First-principles data

Q: What does DFT (r2SCAN) give for L12 trinickel silicide?
A: The bulk modulus is 241 GPa.

Q: What does DFT (r2SCAN) give for orthorhombic yttrium molybdate in Pbcn, no. 60?
A: The bulk modulus is 31 GPa.

Q: What does r2SCAN+rVV10 give for Ba2P in R-3m?
A: The bulk modulus is 14 GPa.

Task: estimate the DFT (r2SCAN) result for Y5Co4Ga3 in Pm, no. 6.
Answer: bulk modulus 70 GPa

Task: estimate the r2SCAN+D4 result for zincblende boron nitride.
Answer: bulk modulus 397 GPa
When it is measured, the bulk modulus is 369 GPa (cubic).

Task: estimate the DFT (r2SCAN) result for Sc3Bi2Se in Fddd, no. 70.
Answer: bulk modulus 69 GPa

Task: estimate the r2SCAN+rVV10 result for HfGeO4 (hafnium germanate) in I41/a, no. 88.
Answer: bulk modulus 244 GPa
In experiments on it, the bulk modulus is 242 GPa (high-pressure angle-dispersive powder X-ray diffraction).

Task: estimate the DFT (r2SCAN) result for Zr4SeS in P4mm.
Answer: bulk modulus 100 GPa

Q: What does DFT (r2SCAN) give for Ti4RuO2 in I4/mmm, no. 139?
A: The bulk modulus is 206 GPa.

Q: What does r2SCAN+rVV10 give for Ba4Ti2O7(O2) in P4/nmm?
A: The bulk modulus is 115 GPa.

Q: What does r2SCAN+rVV10 give for AgGaTe2 in I-42d?
A: The bulk modulus is 49 GPa.
When it is measured, the bulk modulus is 41.2 GPa (by x-ray diffraction under pressure, on a powder).

Q: What does DFT (r2SCAN) give for Ca3AsN in Pnma, no. 62?
A: The bulk modulus is 65 GPa.

Task: estimate the DFT (r2SCAN) result for Mo3Pd25In4 in Fm-3m, no. 225.
Answer: bulk modulus 177 GPa

Task: estimate the DFT (r2SCAN) result for Bi8Ge3O18 in P1.
Answer: bulk modulus 57 GPa

Q: What does DFT (r2SCAN) give for Mg2Ni3Si in P4132?
A: The bulk modulus is 139 GPa.

Q: What does r2SCAN+rVV10 give for CsNaLiSb in R-3m, no. 166?
A: The bulk modulus is 11 GPa.